Simulation summary

compound; space group; functional; cell volume per atom [Å³/atom]; lab value
MnP-type PdGe; Pnma; PET-MAD-S 1.6 (machine-learned potential); 16.2; volume 15.75 Å³/atom (diffraction)
Y3ScHfZrO10; Cm, monoclinic; GGA-PBE; 15.3; -
BaSrZrTiO6; Pmmm; SevenNet-0 (machine-learned potential); 13.9; -
MgSnGeSiN4; P1, triclinic; GGA-PBE; 12.9; -